Relaxed structures from a DFT study of B on O's site in Nb2O5 (C2/c)

They can include metastable forms and reference structures, such as a clean host or a free molecule. Learned potentials proposed many of the starting structures, and made any amorphous part.

A periodic cell (BNb20O49, charge -2, atomic moments summing to 0.9 μB), relaxed in r2SCAN with forces of up to 0.18 eV/Å left:
70
Lattice="6.3972 -7.3394 0.0298 -7.8231 -2.4465 5.3619 -4.9713 -7.3394 -5.4214" pbc="T T T"
O 1.001 -14.219 -4.228
Nb -3.533 -6.354 -4.153
Nb -0.756 -13.482 -4.095
Nb -3.52 -10.94 -4.035
O -1.661 -10.208 -3.458
O -1.754 -15.044 -3.394
O -4.114 -9.386 -3.007
O -7.11 -10.051 -2.602
O -0.829 -7.68 -2.577
O -0.69 -12.542 -2.529
O -4.223 -5.088 -2.437
O -3.222 -11.864 -2.008
O 3.182 -9.455 -2.017
B -3.798 -6.331 -1.944
O -6.047 -12.649 -1.41
Nb -1.44 -11.008 -1.369
O 0.386 -10.275 -1.439
Nb -7.766 -8.527 -1.416
Nb -4.108 -8.365 -1.385
O -6.049 -7.832 -1.369
Nb -1.543 -6.204 -1.44
O 0.327 -5.353 -1.374
Nb -4.275 -13.421 -1.302
Nb 2.053 -6.038 -1.315
Nb 2.173 -10.852 -1.162
O -8.814 -11.873 -0.757
O -2.452 -14.322 -0.714
O -2.376 -9.412 -0.719
O 3.93 -7.002 -0.7
O -2.439 -4.508 -0.628
O -4.966 -10.018 -0.253
O 1.403 -7.629 -0.176
O 1.442 -2.762 -0.243
O -5.027 -14.782 -0.093
O -5.021 -5.092 -0.064
O -7.81 -9.535 0.15
O -7.829 -14.365 0.155
O -1.387 -11.966 0.171
O -1.405 -7.069 0.23
O -1.41 -2.175 0.162
O -10.311 -10.223 0.545
O -3.906 -12.53 0.662
O -3.937 -7.751 0.732
O 2.439 -5.255 0.68
O -3.951 -2.799 0.673
Nb -8.418 -11.121 1.228
O -6.67 -11.827 1.329
Nb -4.904 -10.93 1.289
Nb -2.081 -8.569 1.31
O -6.775 -6.921 1.31
Nb -8.566 -6.183 1.305
Nb -2.08 -3.781 1.309
O -0.32 -9.384 1.352
Nb 1.409 -8.545 1.411
Nb -4.989 -6.221 1.351
O -0.304 -4.444 1.396
O -9.573 -7.718 1.885
O -3.138 -10.14 1.994
O -3.153 -5.275 2.004
O -5.709 -9.506 2.496
O 0.683 -7.074 2.543
O -5.701 -4.667 2.472
O -8.528 -5.166 2.829
O -2.098 -7.644 2.902
O -4.662 -2.112 3.341
O -4.654 -6.98 3.372
Nb -2.838 -10.953 4.03
O -1.042 -10.24 4.034
Nb -2.833 -6.107 3.999
Nb -5.665 -3.661 3.977

A periodic cell (BNb20O49, atomic moments summing to 0.9 μB), relaxed in r2SCAN with forces of up to 0.85 eV/Å left:
70
Lattice="6.3972 -7.3394 0.0298 -7.8231 -2.4465 5.3619 -4.9713 -7.3394 -5.4214" pbc="T T T"
Nb -3.547 -11.106 -4.095
Nb -0.669 -13.531 -4.018
O -5.278 -6.887 -4.021
Nb -3.489 -6.153 -4.006
O -1.745 -15.04 -3.393
O -1.785 -10.107 -3.416
O -4.292 -9.535 -2.986
O 2.224 -12.034 -2.745
O -0.656 -7.441 -2.606
O -0.679 -12.483 -2.52
O -7.071 -10.051 -2.478
O -3.252 -11.894 -2.031
O 3.174 -9.423 -1.961
Nb -1.295 -5.491 -1.694
Nb -1.448 -10.881 -1.491
B -2.833 -7.167 -1.489
Nb -4.28 -13.428 -1.362
O -6.045 -12.672 -1.382
O 0.347 -10.186 -1.352
Nb -4.511 -8.758 -1.356
Nb -7.88 -8.489 -1.394
O -6.111 -7.702 -1.394
Nb 2.272 -6.145 -1.321
Nb 2.081 -10.956 -1.245
O 0.524 -5.37 -1.173
O -2.435 -14.252 -0.716
O -8.834 -11.885 -0.739
O -2.556 -9.488 -0.727
O 4.02 -7.018 -0.654
O -2.393 -4.357 -0.649
O -1.977 -6.988 -0.441
O -4.953 -14.946 -0.171
O 1.49 -7.655 -0.19
O -4.93 -5.2 -0.189
O 1.431 -2.766 -0.203
O -5.034 -10.184 -0.141
O -7.775 -14.45 0.126
O -7.818 -9.503 0.127
O -1.378 -11.825 0.187
O -1.399 -2.123 0.283
O -3.951 -12.597 0.685
O -10.349 -10.165 0.661
O -4.086 -7.815 0.718
O 2.52 -5.269 0.721
O -3.963 -2.818 0.72
O -0.435 -9.18 1.178
Nb -8.417 -5.947 1.163
Nb -8.534 -10.985 1.328
Nb -2.29 -8.666 1.28
O -6.754 -6.904 1.3
O -0.377 -4.463 1.348
O -6.788 -11.869 1.351
Nb -5.033 -11.178 1.434
Nb 1.378 -8.593 1.36
Nb -4.966 -6.193 1.362
Nb -2.144 -3.698 1.407
O -9.497 -7.607 1.774
O -3.106 -10.206 2.035
O -3.17 -5.246 1.989
O -5.659 -9.537 2.485
O 0.691 -7.073 2.512
O -5.711 -4.623 2.481
O -2.139 -7.56 2.73
O -8.56 -5.364 2.958
O -4.618 -6.987 3.365
O -4.679 -2.083 3.367
O -1.048 -10.276 4.02
Nb -2.843 -6.09 4.042
Nb -5.662 -3.661 4.038
Nb -2.805 -11.063 4.071

A periodic cell (BNb20O49, charge +2, atomic moments summing to 0.8 μB), relaxed in r2SCAN with forces of up to 1.09 eV/Å left:
70
Lattice="6.3972 -7.3394 0.0298 -7.8231 -2.4465 5.3619 -4.9713 -7.3394 -5.4214" pbc="T T T"
Nb -3.539 -6.092 -4.184
Nb -3.536 -11.064 -4.101
Nb -0.676 -13.504 -3.999
O -5.283 -6.881 -4.025
O -1.742 -15.032 -3.396
O -1.742 -10.094 -3.376
O -4.251 -9.49 -2.957
O 2.279 -12.08 -2.744
O -0.774 -7.402 -2.591
O -0.672 -12.49 -2.472
O -7.095 -10.049 -2.475
O -3.217 -11.842 -2.034
O 3.155 -9.47 -1.982
Nb -1.24 -5.396 -1.717
Nb -1.416 -10.875 -1.471
Nb -4.275 -13.361 -1.435
O -6.058 -12.654 -1.398
O 0.363 -10.183 -1.366
Nb -7.864 -8.487 -1.413
O -6.097 -7.706 -1.387
Nb -4.468 -8.717 -1.329
Nb 2.278 -6.148 -1.299
Nb 2.09 -11.015 -1.239
B -2.606 -7.328 -1.204
O 0.551 -5.307 -1.208
O -2.475 -14.255 -0.717
O -8.854 -11.87 -0.728
O -2.479 -9.421 -0.719
O 4.027 -7.046 -0.646
O -2.434 -4.418 -0.604
O -5.049 -14.953 -0.322
O -1.724 -6.951 -0.291
O -5.007 -10.171 -0.171
O 1.471 -7.65 -0.204
O -4.949 -5.216 -0.184
O 1.439 -2.744 -0.205
O -7.831 -9.479 0.131
O -7.793 -14.432 0.156
O -1.399 -11.801 0.214
O -1.403 -2.172 0.276
O -10.384 -10.136 0.628
O -3.985 -12.615 0.665
O -4.013 -7.797 0.716
O 2.521 -5.257 0.728
O -3.965 -2.829 0.702
Nb -8.479 -5.963 1.125
O -0.406 -9.219 1.24
Nb -8.576 -10.93 1.313
Nb 1.401 -8.598 1.348
O -6.784 -6.897 1.272
O -6.815 -11.804 1.366
Nb -5.054 -11.157 1.42
Nb -2.247 -8.697 1.373
Nb -4.993 -6.219 1.375
O -0.351 -4.444 1.374
Nb -2.141 -3.738 1.431
O -9.52 -7.688 1.734
O -3.096 -10.267 2.033
O -3.178 -5.269 2.007
O -5.628 -9.524 2.487
O 0.708 -7.028 2.473
O -5.711 -4.64 2.458
O -2.143 -7.603 2.816
O -8.638 -5.602 2.982
O -4.625 -6.988 3.364
O -4.692 -2.068 3.358
O -1.089 -10.358 3.975
Nb -5.67 -3.653 3.996
Nb -2.858 -11.093 4.086
Nb -2.857 -6.074 4.062

A periodic cell (BNb20O49, charge +5), relaxed in r2SCAN with forces of up to 0.29 eV/Å left:
70
Lattice="6.3972 -7.3394 0.0298 -7.8231 -2.4465 5.3619 -4.9713 -7.3394 -5.4214" pbc="T T T"
Nb -0.698 -13.454 -4.086
Nb -3.676 -11.163 -4.078
Nb -3.591 -5.98 -4.077
O -5.32 -6.826 -4.047
O -1.712 -15.022 -3.332
B -2.751 -8.47 -3.222
O -1.567 -9.36 -3.104
O -3.924 -9.293 -3.004
O 2.192 -11.99 -2.767
O -0.736 -12.34 -2.615
O -7.039 -10.06 -2.424
O -2.901 -7.362 -2.199
O -3.221 -11.745 -2.097
O 3.205 -9.42 -1.963
O -9.586 -9.44 -1.938
Nb -4.248 -13.312 -1.366
O -6.033 -12.673 -1.42
Nb -7.893 -8.443 -1.386
O -6.04 -7.771 -1.406
Nb 2.145 -6.105 -1.381
O 0.308 -5.457 -1.394
Nb -1.387 -10.989 -1.298
Nb 2.088 -10.885 -1.255
O 0.365 -10.149 -1.3
Nb -1.507 -5.949 -1.331
Nb -4.403 -8.623 -1.108
O -8.745 -11.89 -0.77
O -2.426 -14.258 -0.691
O 3.923 -6.978 -0.65
O -2.489 -9.527 -0.579
O -2.449 -4.523 -0.627
O -4.954 -14.912 -0.258
O -5.038 -10.189 -0.262
O 1.427 -7.628 -0.168
O -4.988 -5.114 -0.19
O 1.526 -2.727 -0.137
O -7.825 -14.386 0.128
O -1.383 -7.151 0.093
O -1.368 -11.974 0.212
O -7.795 -9.374 0.305
O -1.38 -2.147 0.267
O -3.952 -7.669 0.55
O -3.898 -12.606 0.679
O 2.413 -5.24 0.695
O -3.912 -2.781 0.707
Nb -8.183 -11.143 0.848
O -10.409 -10.213 0.833
Nb -1.977 -8.66 1.218
O -6.723 -6.907 1.345
Nb -4.98 -6.093 1.348
O -0.421 -4.478 1.283
O -6.606 -11.909 1.378
Nb -4.782 -11.058 1.435
O -0.276 -9.402 1.407
Nb 1.467 -8.51 1.403
Nb -8.48 -6.171 1.368
Nb -2.21 -3.629 1.442
O -3.15 -10.127 2.012
O -9.518 -7.772 2.01
O -3.166 -5.256 2.015
O -5.757 -9.565 2.465
O 0.74 -7.017 2.545
O -5.711 -4.606 2.502
O -2.064 -7.708 2.846
O -8.515 -5.167 2.884
O -4.651 -7.016 3.325
Nb -2.76 -6.283 3.883
Nb -5.743 -3.651 4.047
Nb -2.829 -10.974 4.118
O -1.061 -10.202 4.088

A periodic cell (BNb20O49, charge +5), relaxed in r2SCAN with forces of up to 0.36 eV/Å left:
70
Lattice="6.3972 -7.3394 0.0298 -7.8231 -2.4465 5.3619 -4.9713 -7.3394 -5.4214" pbc="T T T"
Nb -3.559 -11.045 -4.079
O -5.344 -6.897 -4.128
Nb -3.617 -6.106 -4.08
Nb -0.711 -13.449 -4.009
O -1.746 -15.041 -3.402
O -1.741 -10.11 -3.397
O -4.315 -9.488 -2.968
O 2.126 -11.978 -2.801
O -0.715 -12.476 -2.48
O -7.131 -10.045 -2.458
O -0.618 -7.726 -2.473
O -3.19 -7.009 -2.167
O -3.228 -11.81 -2.025
O 3.151 -9.362 -2.047
Nb -1.299 -6.215 -1.662
Nb -4.308 -8.447 -1.494
O -6.072 -7.708 -1.46
Nb -4.26 -13.381 -1.423
O -6.05 -12.635 -1.384
Nb -1.447 -10.919 -1.371
Nb 2.228 -10.841 -1.36
O 0.407 -10.358 -1.267
Nb -7.831 -8.45 -1.293
O 0.331 -5.33 -1.267
Nb 2.052 -6.252 -1.161
O -8.818 -11.881 -0.753
O -2.49 -14.254 -0.699
O 3.924 -6.973 -0.653
O -2.446 -9.29 -0.648
O -2.801 -4.879 -0.501
O -4.969 -14.867 -0.195
O -4.934 -9.829 -0.157
O 1.326 -7.734 -0.175
O 1.441 -2.709 -0.213
O -1.489 -2.213 0.109
O -7.796 -14.398 0.165
O -1.421 -11.876 0.193
O -7.794 -9.455 0.227
O -1.775 -6.836 0.255
O -4.127 -6.875 0.367
B -2.955 -6.012 0.471
O -10.32 -10.101 0.592
O -3.99 -12.484 0.664
O 2.449 -5.266 0.719
O -3.982 -2.873 0.683
Nb -8.511 -11.136 1.161
O -6.738 -11.766 1.303
Nb -5.009 -10.893 1.313
Nb -1.998 -8.699 1.297
O -6.904 -6.889 1.277
Nb -8.696 -5.982 1.272
O -0.309 -9.372 1.43
O -0.362 -4.422 1.352
Nb -2.083 -3.573 1.4
Nb 1.529 -8.629 1.475
Nb -5.296 -6.201 1.827
O -3.102 -5.328 1.826
O -3.148 -10.101 2.008
O -9.557 -7.644 2.057
O -5.668 -4.458 2.402
O -5.682 -9.42 2.505
O 0.67 -7.048 2.482
O -2.248 -7.617 2.805
O -8.541 -5.1 2.853
O -4.645 -2.05 3.409
O -4.772 -6.97 3.456
Nb -2.81 -10.877 4.022
Nb -2.761 -6.142 4.025
O -1.051 -10.157 4.067
Nb -5.689 -3.558 4.131

A periodic cell (BNb20O49, charge +5), relaxed in r2SCAN with forces of up to 1.12 eV/Å left:
70
Lattice="6.3972 -7.3394 0.0298 -7.8231 -2.4465 5.3619 -4.9713 -7.3394 -5.4214" pbc="T T T"
Nb -0.667 -13.539 -4.27
Nb -3.441 -11.007 -4.157
Nb -3.37 -6.277 -4.212
O -5.262 -6.733 -4.08
O -1.702 -14.971 -3.453
O -1.65 -10.193 -3.456
O -4.173 -9.459 -2.979
O -6.962 -9.945 -2.585
O -0.779 -7.566 -2.635
O -0.4 -12.74 -2.305
O -3.086 -11.889 -2.093
O 3.145 -9.484 -2.081
O -3.298 -6.885 -2.128
O 0.433 -10.32 -1.507
B -5.984 -6.049 -1.471
O -6 -12.583 -1.409
Nb -1.415 -10.933 -1.399
Nb -7.865 -8.542 -1.439
Nb -4.162 -8.545 -1.423
O -5.994 -7.44 -1.422
Nb -1.463 -6.069 -1.409
Nb 2.078 -6.067 -1.363
O 0.329 -5.325 -1.447
Nb -4.239 -13.312 -1.328
Nb 2.213 -10.73 -0.998
O -8.814 -11.841 -0.821
O -2.422 -9.369 -0.771
O -2.412 -14.301 -0.723
O 4.017 -6.963 -0.685
O -2.544 -4.545 -0.706
O -5.121 -5.358 -0.602
O -5.032 -9.946 -0.287
O 1.485 -2.754 -0.315
O -4.939 -14.878 -0.218
O 1.445 -7.601 -0.241
O -1.403 -11.902 0.146
O -7.782 -9.483 0.102
O -1.411 -7.044 0.12
O -1.457 -2.199 0.097
O -7.797 -14.311 0.162
O -10.29 -10.197 0.49
O -3.896 -12.499 0.601
O -3.906 -7.661 0.62
O 2.513 -5.239 0.641
O -4 -2.76 0.714
Nb -8.442 -11.08 1.246
O -6.7 -6.824 1.239
O -6.682 -11.772 1.276
Nb -4.939 -10.95 1.269
O -0.329 -9.302 1.312
Nb -2.099 -8.569 1.328
Nb -8.52 -6.12 1.252
O -0.263 -4.421 1.344
Nb 1.359 -8.38 1.424
Nb -4.904 -6.219 1.408
Nb -1.997 -3.696 1.357
O -9.723 -7.569 1.948
O -3.141 -5.192 1.93
O -3.148 -10.117 1.97
O -5.656 -4.521 2.264
O -5.671 -9.491 2.463
O 0.672 -6.958 2.493
O -8.489 -5.15 2.795
O -2.108 -7.571 2.855
O -4.66 -6.944 3.266
O -4.613 -2.033 3.324
Nb -5.633 -3.68 3.878
Nb -2.762 -10.977 3.957
Nb -2.778 -6.045 4.003
O -1.014 -10.241 4.051

A periodic cell (BNb48O119, charge +5), relaxed in r2SCAN with forces of up to 0.23 eV/Å left:
168
Lattice="-12.7944 0 -0.0595 -3.5454 7.3394 -10.813 -3.5454 -7.3394 -10.813" pbc="T T T"
O -7.418 0.567 -20.231
O -10.237 -0.318 -19.668
O -12.777 0.27 -19.152
O -15.722 -0.244 -18.848
O -8.939 1.925 -18.509
O -18.255 0.44 -18.335
O -11.715 -2.068 -18.247
Nb -6.29 -1.253 -17.57
Nb -10.02 -1.24 -17.595
O -8.152 -0.137 -17.575
Nb -12.795 1.229 -17.61
Nb -16.365 1.252 -17.646
B -8.138 1.264 -17.607
O -14.586 1.979 -17.639
O -17.384 -2.053 -17.012
O -10.947 0.357 -16.951
O -17.496 2.766 -16.936
O -7.286 1.949 -16.743
O -13.478 -0.282 -16.46
O -7.191 -2.632 -16.43
O -16.356 0.272 -16.119
O -9.944 2.738 -16.064
O -9.927 -2.137 -16.038
O -12.45 -2.798 -15.562
O -12.437 2.064 -15.582
O -6.06 -0.328 -15.524
O -8.87 -4.406 -14.883
Nb -10.68 -3.719 -14.877
Nb -7.105 -3.678 -14.896
O -15.27 -1.987 -14.925
Nb -17.042 -1.252 -14.899
Nb -13.486 -1.269 -14.909
O -8.837 0.494 -14.924
Nb -10.682 1.185 -14.891
O -15.216 2.849 -14.907
Nb -16.939 3.586 -14.905
Nb -13.414 3.638 -14.934
Nb -7.068 1.102 -14.72
O -5.298 -2.776 -14.222
O -11.673 -0.361 -14.234
O -5.286 2.108 -14.248
O -11.677 4.538 -14.242
O -14.191 0.283 -13.765
O -7.782 2.785 -13.804
O -14.235 5.158 -13.834
O -14.214 -4.633 -13.722
O -7.819 -2.15 -13.704
O -17.076 -5.151 -13.362
O -17.054 -0.25 -13.382
O -10.636 2.16 -13.359
O -17.016 4.604 -13.384
O -10.661 -2.728 -13.346
O -13.182 -2.093 -12.869
O -6.807 0.381 -12.881
O -13.148 2.81 -12.872
O -6.795 -4.489 -12.819
O -6.783 5.3 -12.83
Nb -14.197 6.096 -12.281
Nb -11.422 -6.086 -12.183
O -9.628 -5.283 -12.162
Nb -14.216 -3.621 -12.198
Nb -4.971 -3.595 -12.153
O -15.996 -2.871 -12.234
Nb -11.379 -1.192 -12.198
O -9.598 -0.452 -12.184
Nb -14.174 1.271 -12.235
O -15.966 2.02 -12.218
Nb -11.347 3.691 -12.184
Nb -7.782 3.715 -12.218
O -9.564 4.431 -12.186
Nb -4.936 6.119 -12.2
Nb -7.871 -5.938 -12.102
Nb -7.836 -1.224 -12.141
Nb -4.93 1.29 -12.14
O -12.43 -4.551 -11.509
O -6.008 -2.062 -11.517
O -12.401 0.352 -11.531
O -5.988 2.825 -11.528
O -12.373 5.251 -11.546
O -14.939 -0.261 -11.077
O -8.493 2.172 -11.053
O -14.895 4.581 -11.096
O -14.953 -5.135 -10.982
O -8.543 -2.739 -11.004
O -8.501 7.092 -11.05
O -11.378 -7.068 -10.65
O -4.977 -4.537 -10.563
O -11.369 -2.17 -10.641
O -4.975 0.291 -10.625
O -11.358 2.715 -10.646
O -4.952 5.186 -10.644
O -13.875 6.907 -10.261
O -13.9 -2.78 -10.181
O -13.882 2.072 -10.17
O -7.481 -5.236 -10.115
O -7.492 -0.359 -10.134
O -7.464 4.554 -10.146
Nb -14.774 -6.304 -9.589
Nb -5.665 -6.201 -9.639
O -10.328 -4.435 -9.452
Nb -12.105 -3.664 -9.502
O -3.914 -1.996 -9.487
Nb -5.691 -1.265 -9.458
Nb -14.939 -1.237 -9.549
O -10.287 0.463 -9.478
Nb -12.074 1.155 -9.508
Nb -8.497 1.206 -9.506
O -3.899 2.92 -9.473
Nb -14.891 3.609 -9.55
Nb -5.673 3.645 -9.46
O -10.252 5.325 -9.473
Nb -12.011 6.011 -9.524
Nb -8.467 6.098 -9.525
Nb -8.554 -3.687 -9.435
O -13.105 4.527 -8.869
O -13.302 -5.157 -8.804
O -6.677 -2.864 -8.808
O -13.12 -0.383 -8.812
O -6.706 2.119 -8.812
O -9.205 -2.161 -8.297
O -2.84 0.277 -8.298
O -9.226 2.743 -8.335
O -2.829 5.218 -8.332
O -12.08 2.151 -7.961
O -12.112 -2.72 -7.947
O -5.694 -0.283 -7.925
O -5.584 4.697 -7.945
O -8.121 -4.58 -7.458
O -14.683 -2.168 -7.494
O -14.612 2.827 -7.485
O -8.209 0.379 -7.438
O -4.579 -3.007 -6.87
Nb -6.46 -3.59 -6.77
Nb -12.796 -1.151 -6.811
Nb -9.225 -1.131 -6.771
O -11.03 -0.45 -6.757
Nb -6.393 1.276 -6.765
Nb -2.829 1.276 -6.774
O -4.613 2 -6.763
Nb -12.772 3.67 -6.841
Nb -9.24 3.682 -6.781
O -11.015 4.454 -6.817
Nb -2.809 -3.421 -6.371
O -7.396 -2.064 -6.114
O -13.835 0.358 -6.148
O -7.418 2.827 -6.122
O -9.911 -2.746 -5.665
O -3.547 -0.27 -5.586
O -9.953 2.177 -5.632
O -12.892 -2.221 -5.302
O -12.803 2.751 -5.269
O -6.4 0.301 -5.221
O -8.925 -0.362 -4.748
O -2.53 2.132 -4.721
O -2.636 -2.799 -4.633
O -5.331 -1.965 -4.065
Nb -7.112 -1.228 -4.053
O -11.747 0.469 -4.104
Nb -13.52 1.221 -4.096
Nb -9.962 1.19 -4.084
Nb -3.643 -1.044 -3.938
O -1.747 -0.336 -3.382
O -8.146 2.084 -3.416
O -4.324 0.41 -2.883
O -7.088 -0.264 -2.511
O -9.629 0.337 -2.066
O -12.413 -0.46 -1.396
O -2.401 0.395 -0.661

A periodic cell (BNb48O119, charge +4, atomic moments summing to 0.9 μB), relaxed in r2SCAN:
168
Lattice="-12.7944 0 -0.0595 -3.5454 7.3394 -10.813 -3.5454 -7.3394 -10.813" pbc="T T T"
O -7.422 0.571 -20.23
O -10.241 -0.323 -19.668
O -12.776 0.27 -19.152
O -15.722 -0.25 -18.859
O -8.968 1.921 -18.523
O -18.254 0.432 -18.342
O -11.719 -2.071 -18.245
O -14.591 1.982 -17.653
Nb -6.285 -1.256 -17.566
Nb -10.022 -1.24 -17.592
O -8.16 -0.146 -17.586
Nb -16.365 1.244 -17.649
Nb -12.799 1.236 -17.61
B -8.15 1.257 -17.633
O -17.38 -2.07 -17.023
O -10.955 0.354 -16.95
O -17.499 2.745 -16.92
O -7.288 1.941 -16.799
O -13.48 -0.288 -16.47
O -7.195 -2.637 -16.435
O -16.332 0.256 -16.13
O -9.96 2.743 -16.068
O -9.929 -2.142 -16.037
O -12.451 -2.808 -15.565
O -12.459 2.062 -15.6
O -6.021 -0.338 -15.544
O -8.872 -4.412 -14.89
Nb -10.686 -3.727 -14.878
Nb -7.111 -3.676 -14.896
O -15.267 -1.995 -14.932
Nb -17.041 -1.252 -14.896
Nb -13.486 -1.266 -14.913
O -8.883 0.486 -14.912
Nb -10.656 1.163 -14.896
O -15.211 2.839 -14.914
Nb -16.94 3.567 -14.89
Nb -13.41 3.62 -14.941
Nb -7.054 1.112 -14.767
O -5.297 -2.786 -14.221
O -11.693 -0.38 -14.227
O -5.248 2.102 -14.215
O -11.68 4.537 -14.243
O -14.207 0.274 -13.765
O -7.778 2.761 -13.776
O -14.242 5.153 -13.838
O -14.22 -4.641 -13.728
O -7.815 -2.153 -13.716
O -17.077 -5.158 -13.36
O -17.034 -0.262 -13.377
O -10.635 2.175 -13.363
O -17.013 4.605 -13.374
O -10.657 -2.737 -13.348
O -13.189 -2.104 -12.872
O -13.159 2.804 -12.875
O -6.799 -4.492 -12.822
O -6.764 0.37 -12.834
O -6.779 5.296 -12.826
Nb -14.193 6.078 -12.284
Nb -11.428 -6.093 -12.189
O -9.633 -5.285 -12.174
Nb -14.222 -3.625 -12.205
Nb -4.982 -3.589 -12.157
O -16 -2.877 -12.236
Nb -11.382 -1.188 -12.217
Nb -7.828 -1.179 -12.175
O -9.605 -0.447 -12.187
Nb -14.184 1.269 -12.238
O -15.969 2.01 -12.213
Nb -11.336 3.668 -12.195
Nb -7.783 3.707 -12.21
O -9.564 4.435 -12.174
Nb -4.93 6.108 -12.197
Nb -7.877 -5.942 -12.106
Nb -4.949 1.284 -12.136
O -12.434 -4.56 -11.517
O -6.006 -2.062 -11.521
O -12.407 0.347 -11.532
O -5.985 2.828 -11.51
O -12.377 5.241 -11.549
O -14.941 -0.274 -11.075
O -14.902 4.572 -11.096
O -8.505 7.089 -11.052
O -14.96 -5.136 -10.983
O -8.525 -2.722 -11.01
O -8.498 2.166 -11.042
O -11.379 -7.076 -10.656
O -11.385 -2.174 -10.655
O -4.986 -4.538 -10.567
O -4.968 0.288 -10.612
O -11.363 2.702 -10.647
O -4.951 5.189 -10.63
O -13.878 6.903 -10.263
O -13.907 -2.794 -10.185
O -13.889 2.063 -10.168
O -7.489 -5.241 -10.126
O -7.496 -0.364 -10.132
O -7.464 4.552 -10.131
Nb -5.67 -6.204 -9.653
Nb -14.775 -6.307 -9.591
O -10.327 -4.434 -9.471
Nb -12.102 -3.666 -9.516
Nb -8.551 -3.673 -9.456
O -3.92 -2.009 -9.486
Nb -14.944 -1.251 -9.55
Nb -5.693 -1.266 -9.464
O -10.291 0.454 -9.475
Nb -12.078 1.141 -9.513
Nb -8.5 1.198 -9.499
O -3.903 2.916 -9.463
Nb -14.894 3.601 -9.549
Nb -5.676 3.645 -9.455
O -10.253 5.324 -9.464
Nb -12.015 5.999 -9.533
Nb -8.469 6.1 -9.522
O -13.105 4.515 -8.872
O -13.303 -5.161 -8.811
O -6.68 -2.867 -8.814
O -13.128 -0.394 -8.82
O -6.706 2.113 -8.808
O -9.21 -2.161 -8.304
O -2.847 0.258 -8.29
O -9.226 2.737 -8.33
O -2.824 5.211 -8.329
O -12.108 -2.728 -7.955
O -12.086 2.138 -7.963
O -5.7 -0.291 -7.923
O -5.587 4.694 -7.936
O -8.129 -4.579 -7.468
O -14.683 -2.195 -7.495
O -14.617 2.814 -7.486
O -8.213 0.375 -7.432
O -4.584 -3.008 -6.861
Nb -6.468 -3.595 -6.776
Nb -12.807 -1.173 -6.811
Nb -9.237 -1.14 -6.772
O -11.039 -0.461 -6.766
Nb -6.397 1.268 -6.766
Nb -2.832 1.263 -6.77
O -4.615 1.99 -6.762
Nb -12.772 3.658 -6.844
Nb -9.241 3.681 -6.778
O -11.018 4.446 -6.818
Nb -2.818 -3.441 -6.357
O -7.4 -2.062 -6.116
O -13.839 0.346 -6.149
O -7.418 2.822 -6.124
O -9.915 -2.748 -5.668
O -3.547 -0.284 -5.58
O -9.956 2.169 -5.635
O -12.893 -2.232 -5.305
O -12.806 2.742 -5.27
O -6.4 0.297 -5.219
O -8.929 -0.366 -4.75
O -2.534 2.126 -4.721
O -2.633 -2.814 -4.618
O -5.332 -1.973 -4.062
Nb -7.115 -1.237 -4.058
O -11.752 0.463 -4.108
Nb -13.528 1.219 -4.093
Nb -9.969 1.181 -4.087
Nb -3.64 -1.06 -3.93
O -1.747 -0.34 -3.38
O -8.15 2.077 -3.42
O -4.325 0.4 -2.885
O -7.091 -0.268 -2.52
O -9.631 0.332 -2.07
O -12.409 -0.466 -1.389
O -2.405 0.39 -0.671

A periodic cell (BNb20O49, charge +5), relaxed in r2SCAN with forces of up to 0.63 eV/Å left:
70
Lattice="6.3972 -7.3394 0.0298 -7.8231 -2.4465 5.3619 -4.9713 -7.3394 -5.4214" pbc="T T T"
Nb -3.549 -11.036 -4.203
Nb -0.682 -13.471 -4.106
O -5.313 -6.924 -4.148
Nb -3.585 -6.139 -3.996
O -1.737 -15.044 -3.422
O -1.658 -10.167 -3.377
O -4.19 -9.528 -3.002
O 2.084 -11.978 -2.807
O -0.643 -12.523 -2.524
O -7.043 -10.05 -2.528
O -0.689 -7.642 -2.542
O -3.197 -7.001 -2.089
O -3.183 -11.916 -1.972
O 3.159 -9.382 -2.032
Nb -1.547 -11.046 -1.523
Nb -4.243 -13.541 -1.356
Nb -4.211 -8.563 -1.45
Nb -7.723 -8.489 -1.382
O -5.972 -7.761 -1.42
Nb -1.372 -6.152 -1.386
O 0.364 -5.368 -1.36
O -5.974 -12.661 -1.348
Nb 2.331 -10.914 -1.326
Nb 2.098 -6.243 -1.297
O -8.82 -11.887 -0.768
O -2.398 -9.431 -0.757
O -2.399 -14.284 -0.729
O 3.951 -6.992 -0.696
O -2.612 -4.661 -0.651
O 0.456 -10.888 -0.633
O 1.456 -2.801 -0.369
O -4.944 -10.064 -0.283
O -4.953 -14.955 -0.18
O 1.376 -7.74 -0.237
O -7.792 -14.411 0.131
O -7.792 -9.497 0.149
O -1.415 -2.209 0.139
O -1.346 -7.131 0.164
O -1.354 -11.708 0.41
O -10.374 -10.167 0.523
O -3.935 -7.628 0.607
O -3.881 -12.584 0.651
O 2.461 -5.279 0.7
O -3.864 -2.795 0.686
B -0.125 -11.064 0.813
O -6.714 -6.807 1.171
Nb -8.44 -11.052 1.257
Nb -4.916 -11.017 1.259
O -0.321 -9.623 1.274
Nb -2.115 -8.614 1.292
Nb -8.574 -6.168 1.324
O -0.327 -4.453 1.296
O -6.71 -11.798 1.384
Nb 1.534 -8.59 1.397
Nb -2.11 -3.716 1.388
Nb -4.943 -6.336 1.63
O -5.738 -4.412 1.781
O -3.159 -10.13 1.958
O -9.55 -7.705 1.979
O -3.205 -5.239 2.033
O -5.666 -9.475 2.434
O 0.627 -7.162 2.499
O -2.17 -7.606 2.817
O -8.548 -5.209 2.872
O -4.607 -2.115 3.341
O -4.754 -6.944 3.39
O -0.992 -10.277 3.929
Nb -2.801 -10.978 4.031
Nb -2.742 -6.054 4.031
Nb -5.621 -3.536 4.127
